Simulation summary

GW (G0W0@r²SCAN) gives InGa6As7 (R3m) (-0.8% biaxial strain in the (0001) plane) a calculated minimum direct band gap of 1.162 eV.
r2SCAN predicts that LiAcFeH6 (P3m1) (-1.5% uniaxial strain along [0001]) has a cell volume per atom of 10 Å³ per atom.
PBEsol predicts that CoMn2Ge (F-43m) (at a pressure of 12 GPa) has a net magnetic moment μ of 0.8 μ_B/atom. Experimentally, CoMn2Ge (F-43m) at ambient pressure has a saturation moment per atom of 0.7475 μB (polycrystal, 5 K, SQUID).
HSE06 gives γ-tellurium dioxide (+6.75% shear, axes [010] and [100]) a me* of 0.68 m0.
rev-vdW-DF2 gives HfSSe (P63mc) (on the lattice of ReSSe) a DOS near EF (about ±0.2 eV) of 0.822 states/eV per atom.
revM06 predicts that Mn2GeBr6 (P-31c) has a calculated band-gap energy of 5.6 eV.
r²SCAN+D3(BJ) gives W2S3Se (R3m) (R3m-ordered, unlike-pair fraction 20%) an E_form of -0.9 eV/atom.
r2SCAN gives Ga4AuPdTi2 (Amm2) an E_form of -0.4 eV/atom.
r2SCAN predicts that Zn7S5SeTe (R3m) has a mh* (harmonic average over directions) of 0.327 m0.
PET-OMat-S (machine-learned potential) gives Zn2Sn2As3P (C2) a cell volume per atom of 26 Å³ per atom.
r²SCAN+D3(BJ) predicts that Ne (neon) (Im-3m) (at a pressure of 2 GPa) (remark: doubtful) has a mh* (harmonic average over directions) of 4.053 m0.
r2SCAN predicts that IrAsO4 (C2/c) has a ⟨d⟩ from the As site to its 4 NNs of 1.942 angstrom.
PBEsol gives Cu3Ag2Co2 (R3m) (at a pressure of 3 GPa) (remark: doubtful) a net magnetic moment μ of 0.5 μ_B/atom.
r2SCAN predicts that Mn4V2GeSi (P4/mmm) (P4/mmm-ordered, unlike-pair fraction 67%) (remark: doubtful) has an a of 3.958 angstrom, a c-axis lattice parameter of 5.896 angstrom, a ρ of 7.591 g/cm^3 and an average nearest-neighbor distance ⟨dNN⟩ of 2.457 angstrom.
HSE06 gives FeRu5Sn6 (C2/m) a cell volume per atom of 19 Å³ per atom.
HSE06 gives Hg3Zn3Se4Te2 (P3m1) a calculated minimum direct band gap of 0.560 eV.
SevenNet-0 (machine-learned potential) predicts that alpha-cristobalite aluminum phosphate has a cell volume per atom of 16 Å³ per atom. Measurements on AlPO4 (P3221) find a volume of 12.88 Å³/atom (298 K, diffraction).
rMS-RPBEl predicts that ZnCo2W (P4/mmm) has a cell volume per atom of 12 Å³ per atom.
vdW-DF2 predicts that SnBePSb (Cc) has an E_form of -0.1 eV/atom.
rMS-RPBEl gives Al3Cu2Eu (P6/mmm) a degree of spin polarisation around EF of 76.83 % and a largest local magnetic moment (spin contribution) of 6.470 μB.
r2SCAN predicts that PbWS2Se2 (C2/m) (remark: doubtful: it includes the strain energy of another functional's geometry) has an E_form of -0.4 eV/atom.
r2SCAN gives Fe4P5O13 (P-1) (remark: not the ground state) an E_form of -1.7 eV/atom.
SevenNet-0 (machine-learned potential) gives NiNb2O6 (Cmmm) (remark: not the ground state) a G_VRH of 63.69 GPa, a Young's modulus (Voigt–Reuss–Hill average) of 169.6 GPa, an isotropic Poisson ratio (VRH) of 0.331, a polycrystalline longitudinal sound velocity of 6.906 km/s, a transverse sound velocity vt of the polycrystalline aggregate of 3.468 km/s and a Debye characteristic temperature from elastic data of 507.8 K.
SevenNet-l3i5 (machine-learned potential) gives TaNbWMo (F-43m) a polycrystalline longitudinal sound velocity of 4.656 km/s, a transverse sound velocity vt of the polycrystalline aggregate of 1.822 km/s and a Debye characteristic temperature from elastic data of 238.9 K.
r²SCAN+SOC predicts that UAsSe (P4/nmm) has a net magnetic moment μ of 0.8 μ_B/atom. Experimentally, UAsSe (P4/nmm) has a saturation moment per atom of 0.43 μB (4.2 K, spontaneous moment from easy-axis magnetisation).
r²SCAN+rVV10 predicts that Cr2OSBr2 (Pmmn) (at a pressure of 1.5 GPa) has an a of 3.363 angstrom, a b-axis lattice constant of 4.430 angstrom, a c-axis lattice parameter of 15.53 angstrom, a ρ of 4.475 g/cm^3, an average nearest-neighbor distance ⟨dNN⟩ of 2.272 angstrom and a shortest Cr nearest-neighbour distance of 2.090 angstrom.
r2SCAN predicts that M-carbon (C) (C2/m) has a shortest C nearest-neighbor distance of 1.498 angstrom.
HSE06+D3(BJ) predicts that VS3 (Cmcm) (remark: not the ground state; doubtful: a missing or small moment may come from starting with too little spin, or none) has a calculated band-gap energy of 0.0 eV.
r²SCAN+D3(BJ) predicts that SiSe2 (silicon diselenide) (P-3m1) (uniaxially strained by -1% along [11-20]) has a cell volume per atom of 21 Å³ per atom. When unstrained SiSe2 (Ibam) is measured, the volume is 28.28 Å³/atom (diffraction).
HISS gives GaAlZn8 (C2/m) (biaxially strained by -0.5% in the (001) plane) a cell volume per atom of 15 Å³ per atom.
r2SCAN predicts that B5AlP5As (P3m1) (uniaxially strained by +3% along [11-20]) has an a of 3.323 angstrom, a c-axis lattice parameter of 16.77 angstrom, a ρ of 3.166 g/cm^3, an average nearest-neighbor distance ⟨dNN⟩ of 2.013 angstrom, a shortest Al nearest-neighbour distance of 2.220 angstrom and a d_max from Al to its first coordination shell of 2.374 angstrom.
r²SCAN+D3(BJ) gives C28H30O2S2 (P-1) (at a pressure of 1 GPa) an a of 4.816 angstrom, a b-axis lattice constant of 7.636 angstrom, a c-axis lattice parameter of 14.82 angstrom, a ρ of 1.436 g/cm^3, an average nearest-neighbor distance ⟨dNN⟩ of 1.166 angstrom and a shortest C nearest-neighbour distance of 1.080 angstrom. Experiment gives C28H30O2S2 (P-1) a = 5.118, b = 7.873, c = 15.815 Å (single crystal, 293 K, single-crystal X-ray diffraction, on the paper's own axes).